First-principles data

crystal & space group & system & theory & remark & result & observed \\
\hline
Ge$_{2}$Si & Imma, No. 74 & neutral Ge antisite on the Si site, 30-atom supercell & GFN1-xTB (tight binding) & - & calculated gap between filled and empty levels 0.184 eV & - \\
CuPt-ordered InGaSb2 & R3m & - & DFT-PBE & - & calculated gap between filled and empty levels 0.000 eV & - \\
6R-CaGe$_{2}$ & R$\bar{3}$m, No. 166 & neutral Ca interstitial, 24-atom supercell & vdW-DF-cx & - & calculated gap between filled and empty levels 0.000 eV & - \\
ordered PbS$_{0.5}$Se$_{0.5}$ & R$\bar{3}$m, No. 166 & substitutional Bi impurity at the Pb site, substituted fraction x = 1/14 & DFT-PBEsol & - & calculated gap between filled and empty levels 0.000 eV; calculated widest gap near the Fermi level 0.214 eV & undoped PbS0.5Se0.5 (alloy, Fm-3m): band gap 0.33 eV (300 K) \\
ordered Sn$_{0.125}$Ge$_{0.125}$Si$_{0.75}$ & P$\bar{4}$2m, No. 111 & - & DFT-PBE & - & calculated gap between filled and empty levels 0.154 eV & - \\
In$_2$GaAlSb$_4$ & P-4m2 & Sb-site Sn (Sn$_\text{Sb}$) (next to 2 Al and 2 In), Sn doping level: 25% & AM05 & - & calculated gap between filled and empty levels 0.000 eV & - \\
BiPtY & F$\bar{4}$3m, No. 216 & - & LAK & - & calculated gap between filled and empty levels 0.000 eV & - \\
GaInAsSb & Pmm2, No. 25 & substitutional Si impurity at the Ga site, substituted fraction x = 1/8 & DFT-PBE & - & calculated gap between filled and empty levels 0.000 eV & - \\
SnGeSi$_{10}$ & Cm, No. 8 & substitutional P impurity at the Si site (site 8 of 10), with 10% phosphorus & DFT (r2SCAN) & - & calculated gap between filled and empty levels 0.000 eV & - \\
RuNiGeSi & P21 & Au substituting for Ru, 12.5% Au & DFT (r2SCAN) & - & calculated gap between filled and empty levels 0.000 eV & - \\
ordered Sn$_{0.25}$Ge$_{0.75}$Te & Cm, No. 8 & neutral Te vacancy (site 1 of 3), 24-atom supercell & DFT-PBEsol & - & calculated gap between filled and empty levels 0.000 eV & - \\
SiGe & P-3m1 & B substituting for Si (next to 4 Si), under -1.2% of biaxial strain in the (0001) plane, 1 in 16 & GFN1-xTB (tight binding) & - & calculated gap between filled and empty levels 0.000 eV & - \\
ZnCdSeTe & P3m1, No. 156 & substitutional Ga impurity at the Zn site (next to 1 Se and 3 Te), substituted fraction x = 1/8 & DFT-PBE & - & calculated gap between filled and empty levels 0.000 eV & - \\
HfSiS & P4/nmm, No. 129 & neutral S vacancy, 24-atom simulation cell, -1% equibiaxial strain parallel to (001) & DFT-PBE & - & calculated gap between filled and empty levels 0.000 eV & - \\
GaB$_{2}$As$_{3}$ & P3m1, No. 156 & substitutional Zn impurity at the B site (site 1 of 4), substituted fraction x = 1/16 & DFT (LDA) & doubtful & calculated gap between filled and empty levels 0.000 eV & - \\
WMoTe4 & P-6m2 & Sc substituting for W, under -1.6% of biaxial strain in the (0001) plane, 1 in 4 & DFT-PBE & - & calculated gap between filled and empty levels 0.000 eV & - \\